Simulation summary

formula	space group	case	experiment	theory	remark	result
orthorhombic VWMoSi<sub>6</sub>(100) slab	Fmm2	t<sub>film</sub> = 4.5 Å	-	r2SCAN+SOC	-	work function φ 4.54 eV
trigonal Pb<sub>3</sub>GeSn<sub>2</sub>	P3m1	-	-	PET-OMAD-S (machine-learned potential)	-	formation enthalpy 0.20 eV atom⁻¹
Ga5AlSbP5	Cm	-	-	PBE+D3(BJ)	-	conduction-band effective mass 0.09 m_0
monoclinic SnGe<sub>7</sub>	Cm	gallium substitutional on tin (GaSn), 1 in every 4 substituted	-	DFT (LDA)	-	substitution energy -0.24 eV
orthorhombic CsPbBr<sub>3</sub>	Pnma	-	-	HSE06@PBE	-	calculated E<sub>g</sub> (direct) 3.681 eV
orthorhombic PtGa<sub>4</sub>	Ccce	-	-	DFT (LDA)	doubtful: it includes the strain energy of another functional's geometry	formation enthalpy -0.29 eV atom⁻¹
SnO	Pmn21	-	SnO (P4/nmm): volume 17.46 Å³/atom (diffraction)	rev-vdW-DF2	-	volume per atom 19.0 A^3/atom
ZrGa<sub>3</sub>	-	(100)-oriented film, about 10 Å thick, with cadmium in place of the outermost gallium	-	DFT-PBEsol	-	N(E) within ~0.2 eV of E<sub>F</sub> 0.650 states/eV per atom
α-PbO<sub>2</sub>	-	neutral oxygen self-interstitial (O<sub>i</sub>), 24-atom supercell, Pb-rich conditions	-	DFT (r2SCAN)	-	defect formation enthalpy ΔH<sub>f</sub> 3.45 eV
monoclinic FeNi<sub>4</sub>	C2/m	-	-	DFT-PBE	-	N(E) within ~0.2 eV of E<sub>F</sub> 1.262 states/eV per atom; DOS spin polarization near E<sub>F</sub> -73.67 %; maximum spin magnetic moment on a single atom 2.704 μ_B
tetragonal Pb<sub>5</sub>SSe<sub>4</sub>(110) slab	I4/mmm	t<sub>film</sub> = 12.1 Å	-	RPBE	doubtful: it includes the strain energy of another functional's geometry	specific surface energy 0.00 J/m2
trigonal ScInN<sub>2</sub>(11-20) slab	P3m1	t<sub>film</sub> = 7.1 Å	-	DFT-PBEsol	-	calculated E<sub>g</sub> (direct) 1.491 eV
monoclinic HfSiO<sub>4</sub>	P2<sub>1</sub>	iron substitutional on silicon (FeSi) (site 1 of 2), 1 in every 4 substituted	-	DFT (r2SCAN)	doubtful: it includes the strain energy of another functional's geometry	substitution energy 6.00 eV
orthorhombic CoNi<sub>4</sub>Al<sub>5</sub>	Cmmm	-	-	DFT (LDA)	-	N(E) within ~0.4 eV of E<sub>F</sub> 0.494 states/eV per atom; maximum spin magnetic moment on a single atom 0.000 μ_B
Sn3SSeTe	P3m1	(11-20) surface, 4.2 Å film	-	DFT (r2SCAN)	-	average nearest-neighbor distance ⟨d<sub>NN</sub>⟩ 2.729 angstrom; geometric slab thickness excluding atomic radii 2.251 angstrom; minimum atomic pair distance r<sub>min</sub> 2.629 angstrom
cubic Sn<sub>3</sub>PbSe<sub>4</sub>	Pm-3m	-	-	DFT-PBEsol	-	volume per atom 26.8 A^3/atom
rhombohedral NaInSe<sub>2</sub>	R-3m	-	-	DFT-PBEsol	-	calculated widest gap in the density of states around E<sub>F</sub> 1.068 eV; calculated energy separation between the highest filled and lowest empty states 1.068 eV
hexagonal NbSeTe	P6<sub>3</sub>mc	2D sheet, number of layers: 5	-	PBE+D3(BJ)	-	N(E) within ~0.2 eV of E<sub>F</sub> 1.011 states/eV per atom
InGa<sub>3</sub>Te<sub>2</sub>SeS	-	2D sheet	-	DFT (r2SCAN)	-	mixing energy relative to isostructural In<sub>4</sub>Te<sub>2</sub>SeS and Ga<sub>4</sub>Te<sub>2</sub>SeS sheets 20.46 meV per atom
trigonal Hg<sub>2</sub>STe	P3m1	-	-	DFT-PBEsol	-	unit-cell edge length a 4.381 angstrom; unit-cell parameter c 7.204 angstrom; D<sub>calc</sub> 7.778 g/cm³; average nearest-neighbor distance ⟨d<sub>NN</sub>⟩ 2.620 angstrom; minimum atomic pair distance r<sub>min</sub> 2.539 angstrom
orthorhombic La<sub>3</sub>ScO<sub>6</sub>	Amm2	fluorine substitutional on oxygen (FO) (next to 5 La, 2 O and 1 Sc), with 16.7% fluorine	-	B3LYP	-	calculated widest gap in the density of states around E<sub>F</sub> 4.166 eV; calculated energy separation between the highest filled and lowest empty states 0.000 eV; net spin magnetization integrated over the cell 1 μ_B; maximum spin magnetic moment on a single atom 0.110 μ_B
trigonal Cs<sub>3</sub>CdPb<sub>2</sub>F<sub>9</sub>	P-3m1	-	-	PW91	doubtful	conduction-band effective mass 0.67 m_0
zinc-blende ZnTe	-	-	band gap 2.26 eV	HSEsol	-	calculated band gap 1.86 eV
Li2PdH4	I4/mmm	(101) surface, 7.4 Å film	-	DFT (LDA)	-	specific surface energy 0.33 J/m2